Measurements on FeN (F-43m) find a volume of 9.99 Å³/atom (diffraction). Within r²SCAN, zinc-blende iron mononitride is found to have an average volume per atom of 9.2 Å^3/atom. Within GGA-PBEsol, TaSiC2 (space group R3m) is found to have an electronic density of states near the Fermi level (within about 0.2 eV) of 0.388 states/eV per atom and an average electron speed at the Fermi level of 3.686 10⁵ m/s. Within GGA-PBEsol, a (10-10)-cut slab of PtSn (ca. 7 Å thick, outermost tin exchanged for germanium) (remark: doubtful) is found to have a work function of 4.61 eV. Within RPBE, the (11-20) surface of MgScGaO4 (space group R3m) (6.6 Å film) (remark: doubtful: it includes the strain energy of another functional's geometry) is found to have a surface formation energy of 0.96 J m⁻². As measured, CoSi2 (Fm-3m) has a work function of 4.4 eV. The (111) surface of fluorite-type CoSi2 (space group Fm-3m) (12.3 Å film) was studied in GGA-PBEsol, where its work function equals 5.07 eV. In the lab, bulk In2O3 (corundum (α), R-3c) shows an optical gap of 3.7 eV. the corundum-type indium(III) oxide (0001) surface (space group R-3c, no. 167) (9.7 Å slab) was studied in PBE+D3(BJ), where its calculated bandgap equals 1.47 eV. A mercury substitutional on aluminum (Hg_Al) in AlInGa2O6 (space group R3, no. 146) (1 of 4 replaced) was studied in GGA-PBE, where its total spin magnetic moment of the cell equals 0.999 μB and its largest atomic spin magnetic moment equals 0.176 μB. Mn substituting for Ti in TiVSi4 (space group C2) (1 in 6) was studied in DFT-LDA (remark: doubtful: it includes the strain energy of another functional's geometry), where its substitution energy E_sub equals 1.83 eV.